DFT results

According to DFT-r2SCAN, Th2RuGe2 in C2/m has an atomic volume of 23.0 Å3/atom. According to HSE06+D3, SnICl in Pnma has an atomic volume of 29.8 Å3/atom. According to r2SCAN+rVV10, Y3GaC in Pm-3m has an atomic volume of 22.7 Å3/atom. At the DFT-r2SCAN level, Ba2PbO3 in C2 shows an atomic volume of 20.7 Å3/atom. According to DFT-r2SCAN, Li2Tl2SiO4 in I-42m has an atomic volume of 16.0 Å3/atom. According to r2SCAN+rVV10, Cs3AsO4 in Pnma has an atomic volume of 22.9 Å3/atom. In the lab, Cs3AsO4 (Pnma) shows a volume of 23.30 Å³/atom (diffraction). At the DFT-PBEsol level, Cs2Te2Br in I4/mmm shows an atomic volume of 40.0 Å3/atom. According to DFT-r2SCAN, BiScO4 in C2/c has an atomic volume of 12.0 Å3/atom. According to DFT-r2SCAN, SrNiAsH2 in P63/mmc has an atomic volume of 13.6 Å3/atom. According to r2SCAN+rVV10, K3Ag2Cl5 in Imm2 has an atomic volume of 26.1 Å3/atom. According to r2SCAN+rVV10, Hg3CdSe in P4/nmm has an atomic volume of 27.9 Å3/atom. At the r2SCAN+rVV10 level, Pb3O2(OH)2 in C2/c shows an atomic volume of 15.2 Å3/atom. At the optB86b-vdW level, BiBrF2 in C2/m shows an atomic volume of 22.1 Å3/atom. According to vdW-DF3-opt2, NbW2MoS8 in Pmm2 has an atomic volume of 18.1 Å3/atom. According to r2SCAN+rVV10, Cd8Te7Cl2 in Cm has an atomic volume of 34.8 Å3/atom. At the DFT-r2SCAN level, La2Rh3 in Cmce shows an atomic volume of 21.3 Å3/atom. At the DFT-PBE level, Zr3In in I4/mmm shows an atomic volume of 22.6 Å3/atom. Measurements on Zr3In (Pm-3m) find a volume of 22.18 Å³/atom (diffraction). According to DFT-r2SCAN, La3InO6 in Cmc21 has an atomic volume of 16.5 Å3/atom. According to r2SCAN+D4, Ga4P3SCl in Pnma has an atomic volume of 21.5 Å3/atom. At the r2SCAN+rVV10 level, SrSiH6 in R-3 shows an atomic volume of 9.4 Å3/atom. At the DFT-r2SCAN level, ZnGeO3 in Pmma shows an atomic volume of 11.8 Å3/atom. According to DFT-r2SCAN, MgF2 in I41/amd has an atomic volume of 12.0 Å3/atom. In the lab, MgF2 (P42/mnm) shows a volume of 10.87 Å³/atom (diffraction). At the DFT-r2SCAN level, HfTaNb4 in P4/mmm shows an atomic volume of 18.7 Å3/atom. At the r2SCAN+rVV10 level, Rb2SnI6 in Fm-3m shows an atomic volume of 42.3 Å3/atom. Experimentally, Rb2SnI6 (Fm-3m) has a volume of 43.36 Å³/atom (diffraction). According to r2SCAN+rVV10, ScFe2P in Fm-3m has an atomic volume of 11.5 Å3/atom. According to DFT-r2SCAN, CsMgBr3 in P63/mmc has an atomic volume of 33.2 Å3/atom. According to r2SCAN+rVV10, K3AsSe3 in P213 has an atomic volume of 32.0 Å3/atom. At the DFT-r2SCAN level, SrPd2P2 in I4/mmm shows an atomic volume of 17.8 Å3/atom. Experiment gives SrPd2P2 (I4/mmm) a volume of 17.48 Å³/atom (diffraction). According to r2SCAN+rVV10, anti-Ruddlesden-Popper Ba4Sb2O has an atomic volume of 35.9 Å3/atom. In experiments on it, the volume is 33.55 Å³/atom (diffraction). At the r2SCAN+rVV10 level, ZnSiAsP in I212121 shows an atomic volume of 20.0 Å3/atom. At the r2SCAN+rVV10 level, Hg2TeS in I-42d shows an atomic volume of 29.9 Å3/atom. According to DFT-PBEsol, SrCaRhH6 in F-43m has an atomic volume of 10.9 Å3/atom.